Calculated properties

formula & space group & functional & mean atomic volume [A^3/atom] & observed \\
\hline
NaCl-type dysprosium arsenide & - & r²SCAN+D3 & 24.0 & volume 24.14 Å³/atom (diffraction) \\
Ba$_{4}$B$_{11}$O$_{20}$F & Cmc2$_{1}$, no. 36 & HSE06 & 12.2 & volume 12.04 Å³/atom (296 K, diffraction) \\
BaCu$_{2}$GeS$_{4}$ & P3$_{1}$21, no. 152 & optB88-vdW & 22.0 & BaCu2GeS4 (P31): volume 21.65 Å³/atom (diffraction) \\
FeSi-type osmium monosilicide & - & vdW-DF3-opt2 & 13.6 & volume 13.22 Å³/atom (diffraction) \\
CoP2 & P21/c & HSE06+D3 & 12.2 & - \\
Rb$_{2}$ZrF$_{6}$ (rubidium hexafluorozirconate) & P$\bar{3}$m1, no. 164 & LAK & 16.8 & volume 17.60 Å³/atom (diffraction) \\
m-lithium zirconate & - & PBE & 10.4 & - \\
AlB2-type manganese diboride & - & PBE & 7.7 & volume 7.92 Å³/atom (diffraction) \\
columbite manganese niobate & - & r²SCAN+rVV10 & 11.6 & volume 11.73 Å³/atom (diffraction) \\
pyrochlore Sn$_{2}$Ta$_{2}$O$_{7}$ & - & r²SCAN+D3 & 13.5 & volume 13.04 Å³/atom (diffraction) \\
Pb$_{5}$S$_{2}$I$_{6}$ & C2/m, no. 12 & BEEF-vdW & 40.0 & volume 35.26 Å³/atom (diffraction) \\
rock salt thorium monosulfide & - & r²SCAN+rVV10 & 23.2 & volume 22.93 Å³/atom (diffraction) \\
CsH$_{2}$PO$_{4}$ (cesium dihydrogen phosphate) & P2$_{1}$/m, no. 11 & SCAN & 14.3 & volume 14.67 Å³/atom (diffraction) \\
ScCl$_{3}$ (scandium chloride) & R$\bar{3}$, no. 148 & r²SCAN+D4 & 26.1 & volume 26.11 Å³/atom (293 K, diffraction) \\
Ba4Cu3Ge20 & Pm-3n & rev-vdW-DF2 & 22.8 & volume 22.53 Å³/atom (diffraction) \\
α-vanadium pentoxide & - & PBE+U & 14.5 & volume 12.65 Å³/atom (diffraction) \\
wurtzite-stannite Cu2CdGeS4 & Pmn21 & r²SCAN-L & 20.0 & volume 19.85 Å³/atom (diffraction) \\
Cs$_{2}$KMnF$_{6}$ & Fm$\bar{3}$m, no. 225 & r²SCAN+D4 & 18.3 & - \\
haydeeite (Cu$_{3}$Mg(OH)$_{6}$Cl$_{2}$) & - & HSEsol & 10.5 & volume 10.88 Å³/atom (293 K, diffraction) \\
Sr2SnSe5 & P21212 & r²SCAN+rVV10 & 27.0 & volume 26.99 Å³/atom (293 K, diffraction) \\
TmZn & Pm$\bar{3}$m, no. 221 & PBE+D3 & 20.9 & volume 21.70 Å³/atom (diffraction) \\
HfGeO4 & I41/a & optB88-vdW & 10.5 & volume 10.34 Å³/atom (diffraction) \\
Mo$_{5}$Ge$_{3}$ & P6$_{3}$/mcm, no. 193 & PBEsol & 15.0 & - \\
TbPO4 & I41/amd & revPBE+D3 & 12.2 & volume 12.19 Å³/atom (diffraction) \\